{"formula": "MnAg3Se4", "sg": "I-42m, #121", "case": "opposite spins on successive (110) layers", "xc": "EV93", "magnetic moment per atom [μ_B/atom]": 0.00}
{"formula": "CoNi4", "sg": "I4/mmm", "case": "on the lattice of RhNi4", "xc": "r2SCAN+rVV10", "magnetic moment per atom [μ_B/atom]": 0.97}
{"formula": "CoPtCuAl5", "sg": "P4mm, #99", "xc": "DFT (LDA)", "magnetic moment per atom [μ_B/atom]": 0.03}
{"formula": "Fe3AlGe2", "sg": "P6/mmm, #191", "case": "ferromagnetic order", "xc": "WC", "magnetic moment per atom [μ_B/atom]": 0.69}
{"formula": "Pb3ZrTiRuO9", "sg": "Amm2", "xc": "DFT (r2SCAN)", "magnetic moment per atom [μ_B/atom]": 0.13}
{"formula": "CrNi3", "sg": "Pmmm, #47", "xc": "optB86b-vdW", "magnetic moment per atom [μ_B/atom]": 0.08}
{"formula": "URhAl", "sg": "P-62m, #189", "xc": "N12", "magnetic moment per atom [μ_B/atom]": 0.66, "experiment": "net moment 0.35 μB/atom (at 2 K, by magnetometry, on a single crystal)"}
{"formula": "Mo2IrCo5", "sg": "Amm2, #38", "case": "under +1.5% shear between [010] and [100]", "xc": "DFT (r2SCAN)", "magnetic moment per atom [μ_B/atom]": 0.47}
{"formula": "Fe4Pt3Co", "sg": "C2/m, #12", "xc": "DFT (PBEsol)", "magnetic moment per atom [μ_B/atom]": 1.70}
{"formula": "Nb3CrAl2Ge2", "sg": "P3m1, #156", "xc": "MS0", "remark": "not the ground state", "magnetic moment per atom [μ_B/atom]": 0.47}
{"formula": "Mn2N", "sg": "Pbcn, #60", "case": "ferromagnetic order", "xc": "HSE12s", "magnetic moment per atom [μ_B/atom]": 2.26}
{"formula": "CsMnOsO6", "sg": "P-31m", "xc": "DFT (r2SCAN)", "magnetic moment per atom [μ_B/atom]": 0.24}
{"formula": "AlMn", "sg": "P4/mmm, #123", "xc": "DFT (r2SCAN)", "remark": "not the ground state", "magnetic moment per atom [μ_B/atom]": 0.00}
{"formula": "CaFeOTe", "sg": "P21/m", "case": "+2% biaxial strain in the (001) plane", "xc": "DFT (r2SCAN)", "magnetic moment per atom [μ_B/atom]": 0.00}
{"formula": "UCo2Ni2Pb", "sg": "Imm2", "xc": "BEEF-vdW", "magnetic moment per atom [μ_B/atom]": 0.00}
{"formula": "Ti2FeN", "sg": "R-3m, #166", "xc": "optB88-vdW", "magnetic moment per atom [μ_B/atom]": 0.17}
{"formula": "CsNpCuS3", "sg": "Cmcm, #63", "case": "uniaxial strain ε = +3% along [010]", "xc": "DFT (LDA)", "magnetic moment per atom [μ_B/atom]": 0.50}
{"formula": "UOs2", "sg": "Fd-3m", "xc": "PBEsol+SOC", "remark": "doubtful", "magnetic moment per atom [μ_B/atom]": 0.03}
{"formula": "Fe3IrN", "sg": "Pm-3m", "xc": "LDA (VWN)", "magnetic moment per atom [μ_B/atom]": 1.32}
{"formula": "Li14Mn2O9", "sg": "P-3, #147", "case": "(0001) in-plane biaxial strain of +3%", "xc": "DFT (r2SCAN)", "magnetic moment per atom [μ_B/atom]": 0.40}
{"formula": "Cu2GaFeO4", "sg": "P-6m2, #187", "case": "under +0.75% shear between [1-100] and [0001]", "xc": "hybrid DFT (HSE06)", "magnetic moment per atom [μ_B/atom]": 0.62}
{"formula": "Au2Co2TeO6", "sg": "C2/m, #12", "case": "+4.5% biaxial strain in (010), no Poisson relaxation", "xc": "DFT (PBEsol)", "magnetic moment per atom [μ_B/atom]": 0.54}
{"formula": "LuCo", "sg": "R-3m, #166", "xc": "DFT (LDA)", "magnetic moment per atom [μ_B/atom]": 0.28}
{"formula": "FrCrS2", "sg": "R-3m, #166", "case": "tetrahedral spin order", "xc": "BLYP+U", "magnetic moment per atom [μ_B/atom]": 0.00}
{"formula": "L12 Fe3Ga", "xc": "PBEsol+SOC", "magnetic moment per atom [μ_B/atom]": 1.71}
{"formula": "MoFe5", "sg": "P-62m, #189", "xc": "DFT (PBEsol)", "magnetic moment per atom [μ_B/atom]": 0.16}
{"formula": "Y2V2O7", "sg": "Fd-3m, #227", "case": "pressurized to 6 GPa", "xc": "DFT (PBEsol)", "magnetic moment per atom [μ_B/atom]": 0.18}
{"formula": "UNCl", "sg": "P4/nmm, #129", "case": "uniaxial strain ε = +1% along [001]", "xc": "HISS", "magnetic moment per atom [μ_B/atom]": 0.67}
{"formula": "Fe3CoPtNi7", "sg": "Pmm2, #25", "xc": "optB86b-vdW", "magnetic moment per atom [μ_B/atom]": 1.24}
{"formula": "CoTiF6", "sg": "Fm-3m, #225", "xc": "hybrid DFT (HSE06)", "magnetic moment per atom [μ_B/atom]": 0.38}
{"formula": "Pt5NiPd4", "sg": "P4/mmm, #123", "case": "cell parameters taken from Pt5NiCu4", "xc": "DFT (LDA)", "magnetic moment per atom [μ_B/atom]": 0.00}
{"formula": "Rb3ErV2O8", "sg": "P-3m1", "case": "-1.2% biaxial strain in the (11-20) plane", "xc": "TM", "remark": "not the ground state", "magnetic moment per atom [μ_B/atom]": 0.21}